Simulation summary

MgBe8P6 in P2/c | HSE | calculated Eg^dir: 1.84 eV
LaPd2VO6 in P-1 | r²SCAN | calculated Eg^dir: 0.32 eV
Ag2RuF6 in P42/mnm | HSE | calculated Eg^dir: 2.29 eV
NaTaWN4 in Pnma | r2SCAN+rVV10 | calculated Eg^dir: 1.68 eV
PtS in I4/mmm | HSE | calculated Eg^dir: 1.21 eV | calculated density: 8.46 g cm⁻³ | energy above the convex hull of competing phases: 145 meV/atom; vs measured: PtS (P42/mmc): optical gap 1.4 eV (at an unstated temperature, by diffuse reflectance); PtS (cooperite, P42/mmc): density 10.254 g/cm³ (X-ray)
Ca2Bi2(PO4)3Cl in P1 | HSE | calculated Eg^dir: 5.26 eV
BiPaNpO6 in P3m1 | HSE | calculated Eg^dir: 3.06 eV | calculated density: 10.52 g cm⁻³ | energy above the convex hull of competing phases: 12 meV/atom
KP3I4 in P2_1/c | HSE | calculated Eg^dir: 2.52 eV | bandgap calculated with spin–orbit coupling (SOC): 2.41 eV
Nb2VS4 in Pmma | HSE | calculated Eg^dir: 0.93 eV
Pb2MnSi2O7Cl in P4bm | HSE | calculated Eg^dir: 3.92 eV | calculated density: 5.78 g cm⁻³ | energy above the convex hull of competing phases: 25 meV/atom
CeTm2O4 in Pnma | r2SCAN+U (remark: 4f levels left out) | calculated Eg^dir: 0.42 eV
La3SbTe3 in R3c | HSE | calculated Eg^dir: 0.99 eV